[PET-MAD-S 1.6 (machine-learned potential)] tetragonal ZnCdTe2 [I-42d, tetragonal]: volume = 31.7 Å³/atom
[GFN1-xTB (tight binding)] tetragonal GeSi5N8 [I-4, tetragonal], [110] axis strained uniaxially by +1.5%: volume = 10.7 Å³/atom
[GGA-PBEsol] trigonal NbTiCrN3 [P3m1, trigonal]: magnetic moment = 0.37 μB/atom
[PET-MAD-S 1.6 (machine-learned potential)] zinc-blende SnC [F-43m], -0.8% uniaxial strain along [110]: volume = 16.0 Å³/atom
[GGA-PBE] KInTe2 [I4/mcm], +3% biaxial strain in the (110) plane: electron effective mass = 0.34 m_e
[PET-OMat-S (machine-learned potential)] rhombohedral Al3Ni3TaTi [R3m, rhombohedral]: elastic constant C44 = 46.20 GPa
[PET-MAD-S 1.6 (machine-learned potential)] orthorhombic Ti4NbZr3Si8 [Pmm2, orthorhombic], under biaxial strain of +1.6% in the (010) plane: energy relative to the unstrained cell = 4.302 meV/atom, mean in-plane stress, positive in tension = 2.593 GPa
[PBEsol+D3] griceite (lithium fluoride), [001] axis strained uniaxially by +0.5%: theoretical band gap = 9.19 eV [measured: unstrained LiF (Fm-3m): band gap = 14.2 eV]
[LDA] cubic zirconium nitride (ZrN) [F-43m, cubic]: density of states within about 0.2 eV of the Fermi level = 0.349 states/eV per atom, mean Fermi velocity = 6.645 10⁵ m/s
[GGA-PBE] orthorhombic MoTa2Si6 [C222, orthorhombic]: volume = 14.3 Å³/atom
[GGA-PBEsol] rock-salt chromium nitride (remark: not the ground state): magnetic moment = 0.90 μB/atom
[CHGNet 0.3.0+D3(BJ) (machine-learned potential)] trigonal AlInN2 [P3m1, trigonal], [0001] axis strained uniaxially by -0.75%: volume = 13.0 Å³/atom
[MACE-MPA-0 (machine-learned potential)] monoclinic yttrium niobate (YNbO4) [P2_1, monoclinic]: volume = 12.5 Å³/atom [measured: YNbO4 (C2/c): volume = 12.22 Å³/atom (diffraction)]
[GGA-PBEsol] rhombohedral Al2GaSc2N5 [R-3m, rhombohedral], lattice fixed to that of Sc2InAl2N5 (remark: without LO-TO splitting): highest zone-center phonon = 686 cm-1
[MACE-MPA-0 (machine-learned potential)] orthorhombic Al3InSb2As2 [Amm2, orthorhombic]: elastic Debye temperature = 262.4 K
[r²SCAN] copper(II) chloride (CuCl2), nanosheet: magnetic moment = 0.00 μB/atom
[r²SCAN] hexagonal ReMoS4 [P-6m2, hexagonal] (remark: doubtful: it includes the strain energy of another functional's geometry): formation energy = -0.63 eV/atom
[LDA] monoclinic zinc metastannate (ZnSnO3) [C2/m, monoclinic], uniaxial [001] strain of +3%, laterally clamped: mean distance to the nearest neighbour = 1.955 Å, shortest distance from Zn to its first shell of neighbours = 1.903 Å, longest distance from Zn to its first shell of neighbours = 2.018 Å
[LDA] orthorhombic PtMg2O4 [Imma, orthorhombic], [001] axis strained uniaxially by -2.25%: hole mass (harmonic mean over directions) = 1.548 m_e, energy relative to the unstrained cell = 1.733 meV/atom, uniaxial stress, positive in tension = -2.037 GPa
[PET-OMat-S (machine-learned potential)] trigonal CrHf2N3 [P-3m1, trigonal] (remark: not the ground state): elastic constant C44 = 167.6 GPa, Poisson's ratio (Hill average) = 0.257, longitudinal speed of sound in a polycrystal = 6.116 km/s, transverse speed of sound in a polycrystal = 3.498 km/s, elastic Debye temperature = 526.4 K
[GGA-PBE] orthorhombic manganese disulfide (MnS2) [Pnnm, orthorhombic], under biaxial strain of +1.5% in the (001) plane: magnetic moment = 0.00 μB/atom
[GGA-PBE] tetragonal Ba2Sb [I4/mmm, tetragonal]: lattice constant a = 5.288 Å, lattice constant c = 19.04 Å, density = 4.945 g/cm³, mean distance to the nearest neighbour = 3.585 Å, shortest distance from Sb to its first shell of neighbours = 3.544 Å, longest distance from Sb to its first shell of neighbours = 3.844 Å [measured: a = 5.22, c = 18.46 Å (La2Sb type, X-ray diffraction), density = 5.23 g/cm³ (La2Sb type, X-ray diffraction)]
[LDA] Mg3S2Se [P-3m1], +1% biaxial strain in the (11-20) plane: energy relative to the unstrained cell = 1.777 meV/atom, mean in-plane stress, positive in tension = 1.622 GPa
[r²SCAN] tetragonal WCu [P4/mmm, tetragonal]: volume = 13.7 Å³/atom